{"compound": "Ba2ScGaTe5", "space_group": "Cmc21", "method": "r2SCAN+rVV10", "hole mass (along b) [m_e]": 0.51, "hole mass (along c) [m_e]": 1.2, "hole mass (along a) [m_e]": 1.4}
{"compound": "Sr₂CoFeO₆", "space_group": "I4/mmm", "method": "r2SCAN+U", "field gradient Vzz (Sr) [×10²¹ V/m²]": -1.34, "field gradient's asymmetry (Sr)": 0.00, "quadrupole coupling size (Sr) [MHz]": 9.86, "highest NQR line (Sr) [MHz]": 1.64, "field gradient Vzz (Co) [×10²¹ V/m²]": 9.88, "field gradient's asymmetry (Co)": 0.00}
{"compound": "Mo4Rh3Ir2", "space_group": "C2/m", "method": "r²SCAN", "reflectance (450 nm) [%]": 67, "reflectance (550 nm) [%]": 67, "reflectance (633 nm) [%]": 68, "reflectance (650 nm) [%]": 68}
{"compound": "ThAgAsO", "space_group": "P4/nmm", "method": "r2SCAN shifted to the HSE06 gap", "refractive index at long wavelengths": 3.59, "electronic permittivity": 12.9, "refractive index at 589 nm": 4.27, "birefringence at long wavelengths": 0.279, "birefringence at 589 nm": 0.220, "onset of direct absorption at 1 per μm [eV]": 0.72}
{"compound": "Sb₂OSe₂", "space_group": "Cmc2₁", "method": "r²SCAN", "distance to the next valence band [eV]": 0.52}
{"compound": "C12H9Br2O4P", "space_group": "Pc", "method": "r2SCAN+rVV10", "electrons per atom (filled shells, O 2p)": 4.8, "band centre from the valence band top (filled shells, O 2p) [eV]": -4.64, "electrons per atom (filled shells, Br 4p)": 5.0, "band centre from the valence band top (filled shells, Br 4p) [eV]": -2.15}
{"compound": "ZrRh₅Zn₂", "space_group": "I4/mmm", "method": "r²SCAN", "reflectance (450 nm) [%]": 61, "reflectance (550 nm) [%]": 65, "reflectance (633 nm) [%]": 63, "reflectance (650 nm) [%]": 62}
{"compound": "YAu₄Bi", "space_group": "F4̄3m", "method": "r²SCAN", "reflectance (450 nm) [%]": 54, "reflectance (550 nm) [%]": 61, "reflectance (633 nm) [%]": 61, "reflectance (650 nm) [%]": 60}
{"compound": "HfZrBiP", "space_group": "P6₃mc", "method": "r²SCAN", "formation energy [eV/atom]": -1.02}
{"compound": "Ca3Ag2Ga7", "space_group": "R-3m", "method": "r²SCAN", "colour CIELAB (L*)": 84, "colour CIELAB (a*)": 0.00, "colour CIELAB (b*)": 2, "colour CIELAB (C*)": 2}
{"compound": "zirconia", "space_group": "C2/m", "method": "r²SCAN", "volume [Å³/atom]": 14.8, "experiment": "ZrO2 (P21/c): volume 11.72 Å³/atom (diffraction)"}
{"compound": "Ba₂Ca₃Au₂", "space_group": "C2/m", "method": "r²SCAN", "shear modulus [GPa]": 9.3, "Young's modulus [GPa]": 24.2, "Poisson ratio": 0.30, "density [g/cm³]": 5.06, "hydrostatic bulk modulus [GPa]": 19.9, "universal anisotropy index": 1.0}
{"compound": "Ta₅Tc₃", "space_group": "P4/mmm", "method": "r²SCAN", "states at Fermi level with spin-orbit coupling [per eV per atom]": 0.29}
{"compound": "ZnPt₃O₆", "space_group": "Cmmm", "method": "r2SCAN shifted to the HSE06 gap", "refractive index at long wavelengths": 3.06, "electronic permittivity": 9.36, "refractive index at 589 nm": 3.01, "birefringence at long wavelengths": 0.468, "birefringence at 589 nm": 0.542, "onset of direct absorption at 1 per μm [eV]": 1.38}
{"compound": "Rh2GeAs", "space_group": "Pmn21", "method": "r²SCAN", "colour CIELAB (L*)": 77, "colour CIELAB (a*)": -1, "colour CIELAB (b*)": 3, "colour CIELAB (C*)": 3}
{"compound": "MnTi₂NbO₈", "space_group": "Cmmm", "method": "HSE06", "sizes of the largest moments within atomic spheres (Mn) [μB]": 3.36}
{"compound": "KUTiO5", "space_group": "C2/c", "method": "r2SCAN+U", "nearest neighbours (Ti–O) [Å]": 1.82, "nearest neighbours (U–O) [Å]": 2.10, "nearest neighbours (K–O) [Å]": 2.61}
{"compound": "AgCoPO₄", "space_group": "I4̄", "method": "r2SCAN+U shifted to the HSE06 gap", "onset of direct absorption at 1 per μm [eV]": 4.56, "theoretical onset above band gap [eV]": 1.08, "onset of direct absorption at 10 per μm [eV]": 5.20, "direct absorption at 589 nm [per μm]": 0.00, "efficiency of an ideal solar cell 0.5 μm thick by direct absorption [%]": 0.0}
{"compound": "C22H22N2O6", "space_group": "P-1", "method": "r2SCAN+rVV10 shifted to the HSE06 gap", "refractive index at long wavelengths": 1.72, "electronic permittivity": 2.96, "refractive index at 589 nm": 1.76, "birefringence at long wavelengths": 0.239, "birefringence at 589 nm": 0.265, "Abbe number": 29}
{"compound": "Sr₂(SO₃)(SO₄)", "space_group": "Cm", "method": "r²SCAN", "energy above hull [meV/atom]": 89, "cohesive energy [eV/atom]": 5.01, "density [g/cm³]": 3.54}
{"compound": "Sr₇CaRh₂O₁₂", "space_group": "R32", "method": "r²SCAN", "hole mass (in the ab plane) [m_e]": 2.7, "hole mass (along c) [m_e]": 3.1}
{"compound": "Zr₃Ni₂PtAl₃", "space_group": "P6̄2m", "method": "r²SCAN", "bulk modulus [GPa]": 151}
{"compound": "Ag2GeAsSe4", "space_group": "P1", "method": "r²SCAN", "colour CIELAB (L*)": 72, "colour CIELAB (a*)": -2, "colour CIELAB (b*)": -1, "colour CIELAB (C*)": 2}
{"compound": "SbSe₂", "space_group": "P3̄m1", "method": "r2SCAN+rVV10", "field gradient Vzz (Sb) [×10²¹ V/m²]": 2.25, "field gradient's asymmetry (Sb)": 0.00, "quadrupole coupling size (Sb) [MHz]": 29.5, "highest NQR line (Sb) [MHz]": 8.86, "field gradient Vzz (Se) [×10²¹ V/m²]": 0.95, "field gradient's asymmetry (Se)": 0.00}
{"compound": "Sr3CaPd", "space_group": "C2/m", "method": "r²SCAN", "elastic constant (C44) [GPa]": 10.0, "elastic constant (C55) [GPa]": 10.3, "elastic constant (C66) [GPa]": 10.5, "elastic constant (C15) [GPa]": 1.6, "elastic constant (C25) [GPa]": -0.1, "elastic constant (C35) [GPa]": 1.5}
{"compound": "SmPd₂Ga", "space_group": "Pnma", "method": "r²SCAN", "field gradient Vzz (Pd) [×10²¹ V/m²]": -6.78, "field gradient's asymmetry (Pd)": 0.74, "quadrupole coupling size (Pd) [MHz]": 108, "highest NQR line (Pd) [MHz]": 29.9, "field gradient Vzz (Ga) [×10²¹ V/m²]": 5.32, "field gradient's asymmetry (Ga)": 0.11}
{"compound": "Ti₂CrIr", "space_group": "P4/mmm", "method": "r²SCAN", "mean Bader basin volume (Ti) [Å³]": 9.8, "mean Bader basin volume (Cr) [Å³]": 16.2, "mean Bader basin volume (Ir) [Å³]": 21.8}
{"compound": "Ba2PdO3", "space_group": "Immm", "method": "r²SCAN", "elastic constant (C11) [GPa]": 132, "elastic constant (C12) [GPa]": 55.4, "elastic constant (C13) [GPa]": 64.4, "elastic constant (C22) [GPa]": 231, "elastic constant (C23) [GPa]": 48.1, "elastic constant (C33) [GPa]": 188}
{"compound": "YRhPt", "space_group": "Imma", "method": "r²SCAN", "elastic constant (C44) [GPa]": 84.7, "elastic constant (C55) [GPa]": 89.4, "elastic constant (C66) [GPa]": 55.0}
{"compound": "Sc₂AsP", "space_group": "P6₃/mmc", "method": "r²SCAN", "absorption of a small sphere in water (400 to 700 nm) [μm²/μm³]": 11, "absorption of a small sphere in water (700 to 1350 nm) [μm²/μm³]": 4.5}
{"compound": "ZnNiPt2O6", "space_group": "Cmmm", "method": "r2SCAN+U", "nearest neighbours (Ni–O) [Å]": 1.84, "nearest neighbours (Pt–O) [Å]": 2.01, "nearest neighbours (Zn–O) [Å]": 2.11}
{"compound": "Cs₂Be₂O₃", "space_group": "P2₁/c", "method": "r²SCAN", "quadrupole coupling size (Be) [MHz]": 1.54, "highest NQR line (Be) [MHz]": 0.776}